Simulation summary

alpha-PbCsI3 / PET-MAD-S 1.6+D3(BJ) (machine-learned potential) / average volume per atom 50.0 Å3/atom; vs measured: PbCsI3 (Pnma): volume 47.46 Å³/atom (295 K, diffraction)
tetragonal Cu2YPS2 (space group I4/mmm) / MACE-MPA-0 (machine-learned potential) / elastic tensor component C44 4.33 GPa / Poisson's ratio (Voigt–Reuss–Hill average) 0.374
monoclinic Al2AgNaS4 (space group C2/m), at 1 GPa / PBEsol / calculated Eg 1.90 eV
cubic AlLaO3, +1% biaxial strain in the (001) plane / HSE06@PBE / calculated Eg 4.98 eV; vs measured: unstrained AlLaO3 (R-3c): band gap 5.6 eV (single crystal, optical measurement)
orthorhombic CuSeO4 (space group Cmcm), +1.5% uniaxial strain along [100], other dimensions held / SevenNet-0 (machine-learned potential) / strain energy per atom 1.028 meV/atom / axial stress under uniaxial loading (tensile positive) 1.682 GPa
MgNiClBr3, sheet / WC / largest atomic spin magnetic moment 1.371 Bohr magnetons
MgCdSe2 (space group R3m) / PBE (remark: without LO-TO splitting) / top zone-centre optical mode 297 cm-1
Zn6WO8 (space group Fm-3m) / LDA / lattice parameter along the a axis 8.553 Å / density 7.473 g/cm3 / average nearest-neighbour interatomic distance 2.065 Å / shortest Zn–X distance (X in the first shell) 2.138 Å / maximum first-shell bond length around zinc 2.144 Å
BeMg3O4 (space group Cm) / MACE-MPA-0 (machine-learned potential) (remark: without LO-TO splitting) / top zone-centre optical mode 678 cm-1
orthorhombic Ni3Pt (space group Pmmm) / PET-OMat-S (machine-learned potential) / average volume per atom 12.1 Å3/atom
VTeSe, freestanding sheet, on the lattice of NbTeSe / PBE / lowest zone-centre optic mode frequency (negative when imaginary) 95.21 cm-1
MgHg2ZnSe4 (space group I-42m) / PBE / calculated Eg 0.37 eV
2D layered Cs3Sb2I9, +2.4% biaxial strain in the (0001) plane, other dimensions held / HSE06@PBE / calculated minimum direct energy gap 2.107 eV
monoclinic Ni2PdIrSi4 (space group Pm) / BLYP / E_form -0.37 eV/atom
trigonal Nd2O2Se (space group P-3m1) / PET-OMat-S+D3(BJ) (machine-learned potential) / average volume per atom 19.3 Å3/atom; vs measured: volume 19.12 Å³/atom (diffraction)
B20 CoSi (space group P213), +1% biaxial strain in the (001) plane, other dimensions held / GFN1-xTB (tight binding) / strain energy per atom 3.135 meV/atom / mean in-plane stress σ∥ (positive = tensile) 4.205 GPa